Calculated properties

## trigonal Ca₃Mg₂Cu₂P₄ (P3̄m1)
hybrid DFT (HSE06) results
θD from the mean sound velocity: 477.4 K

## trigonal CsInRuH₆ (P312)
DFT (r2SCAN) results
Hill shear modulus: 9.03 GPa
E_VRH: 25.18 GPa
elastic stiffness coefficient c11: 92.01 GPa
elastic stiffness coefficient c12: 46.99 GPa
elastic stiffness coefficient c13: 10.43 GPa

## cubic RuNiZnGa (F4̄3m)
optB88-vdW results
atomic volume: 13.1 A^3/atom

## monoclinic K₂NiF₂Br₂ (C2/m)
MACE-MPA-0 (machine-learned potential) results
softest optical mode frequency at q = 0 (negative if unstable): 51.91 cm-1

## trigonal BeZn₂SeTe₂ (P3m1)
PET-OMat-S+D3(BJ) (machine-learned potential) results
softest optical mode frequency at q = 0 (negative if unstable): 36.79 cm-1

## tetragonal NbAs (I4₁md), -2% (110) biaxial strain
HISS results
atomic volume: 16.5 A^3/atom
experiment: unstrained NbAs (I41md): volume = 17.39 Å³/atom (diffraction)

## tetragonal Ti₃Rh₂Pd (P4/mmm)
hybrid DFT (HSE06) results
D(E) averaged from about 0.2 eV below to about 0.2 eV above EF: 0.428 states/eV per atom
spin polarisation in the vicinity of the Fermi level: 33.66 %
largest atomic spin magnetic moment: 0.920 Bohr magnetons

## orthorhombic Rb₂AuAs (Cmcm)
DFT-PBEsol results
softest optical mode frequency at q = 0 (negative if unstable): 41.14 cm-1

## orthorhombic ordered In₀.₇₅Al₀.₂₅P₀.₇₅As₀.₂₅ (Pmm2)
hybrid DFT (HSE06) results
mass density: 4.491 g/cm^3
average nearest-neighbor distance: 2.505 Å
a-axis lattice constant: 4.122 Å
b-axis lattice constant: 4.136 Å
lattice parameter c: 11.70 Å
⟨d⟩ from the In site to its 4 NNs: 2.560 Å

## Ca6Sn2O (Fm-3m)
SG4 results
longitudinal wave velocity of the polycrystalline aggregate: 5.133 km/s
transverse sound velocity vt of the polycrystalline aggregate: 3.261 km/s
θD from the mean sound velocity: 360.5 K

## tetragonal TaCo₂Al (P4/mmm)
DFT-PBEsol results
remark: without LO-TO splitting
highest optical phonon frequency at Γ: 349 cm-1

## ZrNi4Ag (F-43m), +1.2% biaxial strain in the (001) plane
DFT (r2SCAN) results
ρ0λ along c: 12.27 10⁻¹⁶ Ω m²
strain energy: 3.458 meV/atom
average in-plane stress (σxx + σyy)/2 (tensile > 0): 3.482 GPa

## rhombohedral Ba₂BiNbO₆ (R3̄)
MN12-SX results
theoretical minimum vertical band gap: 3.456 eV
experiment: Ba2BiNbO6 (double perovskite, R-3): smallest direct gap = 3.24 eV (film, UV-vis transmission and reflection)

## Hg2Zn4S3Se3 (P3m1), +2% uniaxial strain along [0001]
DFT (LDA) results
atomic volume: 22.1 A^3/atom

## InAl2Te3 (C2/m)
HSE06+D3(BJ) results
bulk modulus K: 28 GPa

## VMn3Ga2C2 (P3m1)
DFT (r2SCAN) results
enthalpy of formation: -0.30 eV per atom

## rhombohedral CsInO₂ (R3̄m)
M06-HF results
theoretical electronic band gap: 10.69 eV

## monoclinic Ge₄O₂SBr₂ (C2/m)
hybrid DFT (HSE06) results
theoretical minimum vertical band gap: 1.770 eV

## cubic Hf₃Te (Pm3̄m)
HISS results
D(E) averaged from about 0.2 eV below to about 0.2 eV above EF: 0.668 states/eV per atom
average electron speed at the Fermi level: 4.191 10⁵ m/s

## monoclinic Nb₂AlC (Cm)
BEEF-vdW results
D(E) averaged from about 0.4 eV below to about 0.4 eV above EF: 0.361 states/eV per atom

## rhombohedral AuInPd (R3̄m)
hybrid DFT (HSE06) results
theoretical electronic band gap: 0.00 eV

## chalcostibite CuSbS2 (Pnma), -1% biaxial strain in the (001) plane
DFT-PBEsol results
remark: without LO-TO splitting
highest optical phonon frequency at Γ: 348 cm-1
experiment: CuSbS2 (orthorhombic chalcostibite, Pnma): highest zone-centre phonon = 332 cm⁻¹ (film, Raman spectroscopy)

## tetragonal TaNi₂Cu (I4/mmm), using the HfNi₂Cu cell parameters
DFT (LDA) results
magnetic moment per atom: 0.00 μ_B/atom

## rhombohedral Na₂Li₂CaP₂ (R3̄m)
DFT-PBEsol results
elastic stiffness coefficient c13: 21.33 GPa
elastic stiffness coefficient c33: 51.22 GPa
elastic stiffness coefficient c44: 28.44 GPa
Hill-averaged Poisson ratio: 0.200
longitudinal wave velocity of the polycrystalline aggregate: 6.207 km/s
transverse sound velocity vt of the polycrystalline aggregate: 3.800 km/s